DFT-PBEsol predicts that Ga$_3$P$_2$Sb [Imm2] has a cell volume per atom of 22.6 Å3/atom. DFT-PBEsol gives SiC [P-6m2] (remark: without LO-TO splitting) a top zone-centre optical mode of 887 1/cm. As measured, SiC (3-layer polytype, F-43m) has a highest zone-centre phonon of 795 cm⁻¹ (Raman). DFT-PBE predicts that C$_3$NbTa$_2$ [P$\bar{3}$m1] (lattice fixed to that of HfTa$_2$C$_3$) has a computed energy gap of 0.00 eV. DFT-PBEsol predicts that In [I4/mmm] has a density of electronic states g(E) within roughly 0.2 eV on either side of the Fermi level of 0.448 states/eV per atom, an average electron speed at the Fermi level of 15.11 10⁵ m/s, a polarization-averaged intraband plasma energy of 10.73 eV, an in-plane Drude plasma frequency of 10.92 eV, a free-carrier plasma energy in the c direction of 10.34 eV and a direction-averaged ρλ of 6.933 10⁻¹⁶ Ω m². When In (I4/mmm) is measured, the plasma energy is 10.9 eV (unrestricted Drude plus two-Lorentz fit). AM05 predicts that w-BN has a cell volume per atom of 5.9 Å3/atom. In experiments on BN (F-43m), the volume is 5.91 Å³/atom (diffraction). DFT (LDA) gives tetragonal rutile O$_2$Sn a m$_e$* of 0.19 m₀. Experimentally, O2Sn (P42/mnm) has an electron mass of 0.24 m_e (rutile). SevenNet-l3i5 (machine-learned potential) gives CNbZr [R3m] an elastic stiffness c44 of 30.24 GPa, a VRH Poisson's ratio of 0.344, an aggregate compressional wave velocity V$_P$ of 5.658 km/s, an aggregate shear-wave velocity V$_S$ of 2.758 km/s and a Debye temperature from elastic wave velocities of 367.4 K. DFT-PBEsol predicts that SbScZn [F$\bar{4}$3m] has a mass density of 5.919 g/cm³, a mean nearest-neighbour distance of 2.765 Å, a cell parameter a of 6.386 Å and a ⟨d$_{NN}$⟩ (Zn site, 8-fold coordination) of 2.765 Å. rev-vdW-DF2 gives graphite (C) [P6$_3$/mmc] (applied [1$\bar{1}$00]–[11$\bar{2}$0] shear of +3%) an elastic strain energy of 9.894 meV/atom and a σ$_{shear}$ of 12.71 GPa. DFT-PBEsol predicts that ordered CuI$_{0.75}$Br$_{0.25}$ [P$\bar{4}$3m] has a bulk modulus of 50 GPa. MACE-MPA-0 (machine-learned potential) gives TaNbC [P3m1] an elastic stiffness c44 of 80.10 GPa, a VRH Poisson's ratio of 0.322, an aggregate compressional wave velocity V$_P$ of 5.922 km/s, an aggregate shear-wave velocity V$_S$ of 3.036 km/s and a Debye temperature from elastic wave velocities of 421.1 K. DFT-PBEsol gives AsCdLi [F$\bar{4}$3m] (lattice fixed to that of LiZnAs) a m$_e$* of 0.05 m₀. HSE06@PBE predicts that OZn [F$\bar{4}$3m] (at 2 gigapascals) has a computed energy gap of 2.48 eV. When OZn (zinc blende, F-43m) at ambient pressure is measured, the band gap is 3.27 eV. DFT-PBEsol gives NiW [Pm$\bar{3}$m] (lattice fixed to that of WMo) a magnetization M of 0.00 μ_B/atom. AM05 predicts that TiSnS4 [I-4] has a m$_e$* of 0.64 m₀. HSE06@PBE gives Al$_2$BP$_3$ [Imm2] a computed lowest direct bandgap of 1.879 eV. DFT (LDA) predicts that SrGaSiH [P3m1] has a cell volume per atom of 17.4 Å3/atom. In the lab, it shows a volume of 19.00 Å³/atom (diffraction). DFT-PBEsol gives hexagonal B$_2$Mg a cell volume per atom of 9.5 Å3/atom. In experiments on it, the volume is 9.68 Å³/atom (diffraction). DFT-r2SCAN predicts that LiPt [P$\bar{6}$m2] has an e-ph resistivity at 300 K (I ∥ ab) of 3.202 micro-ohm cm, a ρ$_{ph}$(300 K) along c of 11.97 micro-ohm cm, a λ$_e$-ph of 0.203 and a 300 K electron mean free path of 25.85 nm. DFT-PBEsol predicts that CsCl-type AgMg (lattice fixed to that of MgHg) has a mean nearest-neighbour distance of 2.977 Å and a ⟨d$_{NN}$⟩ (Ag site, 8-fold coordination) of 2.977 Å. DFT-PBE predicts that ordered Cd$_{0.5}$Zn$_{0.5}$S [P$\bar{4}$m2] has a cell volume per atom of 22.9 Å3/atom. DFT-PBEsol predicts that rutile GeO2 [P42/mnm] (-1.2% biaxial strain in the (001) plane) has an ε$_{zz}$ (z normal to the (001) plane) of 0.792 %. DFT-PBE predicts that HInO$_2$ [Pmn2$_1$] (remark: doubtful) has a m$_h$* (harmonic average over directions) of 1.728 m₀. DFT-r2SCAN predicts that Cs2NaBiCl6 [Fm-3m] has a formation energy from the elements of -1.86 eV per atom.